Computed values

La2Co3Ni9P7 in P-6
functional: DFT (PBE)
net moment: 0.00 μB per atom

BiGe$_2$SbS$_5$, nanosheet
functional: HSE06@PBE
remark: doubtful
electron affinity: 4.78 eV

ZnSn$_3$O$_4$ in P4mm
functional: rev-vdW-DF2
volume: 17.7 Å³ per atom

Cs$_4$BiTaCl$_{12}$ in P$\bar{3}$m1
functional: DFT (PBE)
density: 3.300 g/cm³
mean distance to the nearest neighbour: 2.761 Å
lattice constant a: 7.703 Å
mean distance from the Cl site to its first shell of neighbours: 2.555 Å

GaBP2 in P-4m2
functional: r2SCAN meta-GGA
elastic constant C13: 74.17 GPa
elastic constant C33: 237.8 GPa
elastic constant C44: 95.46 GPa
Poisson's ratio (Hill average): 0.214
Vickers hardness (empirical estimate): 12.90 GPa
longitudinal speed of sound in a polycrystal: 7.934 km/s

ordered Ba$_{0.5}$Sr$_{0.5}$ZrO$_3$ in Imm2, P = 8 GPa
functional: rigid-ion Morse (force field)
volume: 13.9 Å³ per atom

ordered MoS$_{0.25}$SeTe$_{0.75}$ in P3m1, biaxial ε$_∥$ = +2%, (0001) plane
functional: PBE+D3(BJ)
remark: without LO-TO splitting
top optical phonon: 391 cm⁻¹

ZrWHf$_2$N$_4$ in P$\bar{3}$m1
functional: revTPSS
remark: doubtful: it includes the strain energy of another functional's geometry
energy of formation: -1.11 eV per atom

ordered Ge$_{0.25}$Si$_{0.75}$O$_2$ in Cmmm, biaxial ε$_∥$ = +3%, (001) plane
functional: rigid-ion Morse (force field)
volume: 9.0 Å³ per atom

ordered MoS$_{0.5}$Te$_{1.5}$ in P$\bar{3}$m1
functional: r2SCAN meta-GGA
remark: doubtful: the gap is so narrow that the bands may be crossed or inverted
calculated band gap: 0.02 eV

hexagonal GaN, (0001) biaxial strain, ε$_∥$ = +1.5%, ε$_⊥$ = 0
functional: PBE+D3(BJ)
calculated band gap: 1.51 eV
measured: unstrained GaN (P63mc): band gap 3.4 eV (bulk)

TiMo in Cmmm, +3% strain along [001], no Poisson relaxation
functional: DFT-LDA
lowest optical phonon at the zone centre (negative if imaginary): 175.0 cm⁻¹

HfTiN2 in C2, +1.2% biaxial strain in the (001) plane
functional: DFT (PBEsol)
volume: 10.6 Å³ per atom

CuO$_2$ in Fd$\bar{3}$m
functional: DFT (PBE)
volume: 11.8 Å³ per atom
measured: CuO2 (Fmmm): volume 18.93 Å³/atom (diffraction)

GeSiN$_2$O in Cc
functional: GLLB-SC
remark: doubtful
hole mass (harmonic mean over directions): 2.586 m_e

MgFeO$_3$ in R$\bar{3}$, biaxial ε$_∥$ = +3%, (0001) plane
functional: DFT (PBE)
lattice constant a: 5.103 Å
lattice constant c: 13.40 Å
density: 4.225 g/cm³
mean distance to the nearest neighbour: 1.943 Å
shortest distance from O to its first shell of neighbours: 1.914 Å
longest distance from O to its first shell of neighbours: 2.217 Å

Pr$_3$Fe$_3$Zn$_8$Ga in Pm$\bar{3}$m
functional: DFT (PBE)
lattice constant a: 6.554 Å

KAsO$_2$ in Pbcm, (100) biaxial strain, ε$_∥$ = +2%, ε$_⊥$ = 0
functional: PW91
calculated smallest direct gap: 3.733 eV

PtS2 in P-3m1, +1% biaxial strain in the (0001) plane
functional: GFN1-xTB (tight binding)
remark: without LO-TO splitting
top optical phonon: 272 cm⁻¹
measured: PtS2 (P-3m1): highest zone-centre phonon 343 cm⁻¹ (film, Raman)

WO$_3$ in P$\bar{4}$2$_1$m, biaxial ε$_∥$ = -2%, (001) plane
functional: DFT (PBE)
volume: 14.2 Å³ per atom
measured: unstrained WO3 (P21/c): volume 13.24 Å³/atom (diffraction)

VRuNb2O8 in Immm
functional: DFT (PBEsol)
remark: doubtful
lattice constant a: 5.902 Å
lattice constant b: 6.637 Å
lattice constant c: 6.682 Å
density: 5.910 g/cm³
mean distance to the nearest neighbour: 1.967 Å
shortest distance from Ru to its first shell of neighbours: 1.997 Å

ordered In$_{0.5}$Al$_{0.5}$Sb in I$\bar{4}$2d, biaxial ε$_∥$ = +3%, (001) plane
functional: PBE+D4
volume: 32.9 Å³ per atom

Sr$_4$V$_2$AgO$_9$ in Fmm2
functional: r2SCAN meta-GGA
largest spin moment on one atom: 0.570 μB

orthorhombic GeS in Pnma, biaxial ε$_∥$ = -2.4%, (100) plane
functional: HSE06@PBE
calculated smallest direct gap: 1.303 eV
measured: unstrained GeS (Pnma): smallest direct gap 1.6 eV (single crystal, room-temperature absorption)